{"formula": "Hf2GeSiTe2", "sg": "P-4m2", "case": "neutral Ge-on-Si antisite, 24-atom cell", "xc": "PBEsol", "mean radial shift ⟨Δr⟩ of the defect's first neighbours (negative if inward) [angstrom]": 0.023, "largest atomic shift in the host crystal [angstrom]": 0.030}
{"formula": "wurtzite AlN", "sg": "P63mc", "case": "neutral N vacancy, 48-atom cell, N-rich", "xc": "PBEsol", "defect formation energy [eV]": 6.08}
{"formula": "HfTi₃", "sg": "Pmmm, orthorhombic", "xc": "PET-MAD-S 1.6 (machine-learned potential)", "heat of formation [eV atom⁻¹]": 0.10}
{"formula": "cubic Laves phase NbCr₂", "case": "Ti atom occupying a Nb lattice site, substitution level 1/8", "xc": "AM05", "DOS within ~0.4 eV of EF [states/eV per atom]": 0.966}
{"formula": "Mn2AlAs", "sg": "P21", "case": "(100) surface, 9.4 Å film", "xc": "PBE", "magnetization M [μB per atom]": 1.09}
{"formula": "(11-20) SnSi₃ surface", "sg": "P3m1, trigonal", "case": "H-terminated 6.0 Å slab", "xc": "PBE", "CBM depth below vacuum [eV]": 2.98}
{"formula": "(10-10) wurtzite gallium phosphide surface", "sg": "P6₃mc, hexagonal", "case": "slab thickness = 6.7 Å", "xc": "PBE", "IP [eV]": 5.34, "measured": "GaP (F-43m): ionisation energy 6.01 eV"}
{"formula": "Li3NbS2Te2", "sg": "Cmm2", "case": "neutral S-on-Te antisite, 32-atom cell, from the pure elements", "xc": "optB88-vdW", "defect formation energy [eV]": -1.24}
{"formula": "silver antimony telluride (AgSbTe₂)", "sg": "R-3m, rhombohedral", "xc": "PBEsol", "average volume per atom [A^3/atom]": 26.9, "measured": "AgSbTe2 (P4/mmm): volume 27.91 Å³/atom (293 K, diffraction)"}
{"formula": "(1 0 0) Fe₂Co surface", "sg": "Fmmm, orthorhombic", "case": "slab thickness = 4.2 Å", "xc": "LDA", "workfunction [eV]": 3.82}
{"formula": "HfTiGe₂O₈", "sg": "Immm, orthorhombic", "case": "neutral vacant O site (next to 2 Ge and 1 Hf), 36-atom supercell, referenced to the pure elements", "xc": "PBEsol", "defect formation energy [eV]": 4.50}
{"formula": "δ-molybdenum mononitride", "sg": "P6₃mc, hexagonal", "xc": "r²SCAN", "unit-cell parameter a [angstrom]": 5.749, "unit cell dimension c [angstrom]": 5.640, "measured": "a = 5.725, c = 5.608 Å (hexagonal, N superlattice)"}
{"formula": "Ga3AlAs3Sb", "sg": "Pm", "case": "Ge substituting for Al, 1 in 4", "xc": "PET-MAD-S 1.6 (machine-learned potential)", "substitution energy [eV]": 1.23}
{"formula": "MnP", "sg": "Pnma", "case": "(100) surface, 5.2 Å film", "xc": "PBE", "remark": "doubtful: it includes the strain energy of another functional's geometry", "surface energy [J/m2]": 2.59}
{"formula": "rock-salt TiN", "sg": "Fm-3m", "case": "(110) surface, 5.9 Å film", "xc": "WC", "DOS within ~0.2 eV of EF [states/eV per atom]": 0.458}
{"formula": "(11-20) MgSnBi₂ surface", "sg": "R3m, rhombohedral", "case": "slab thickness = 7.3 Å", "xc": "PBE", "surface energy [J/m2]": 0.31}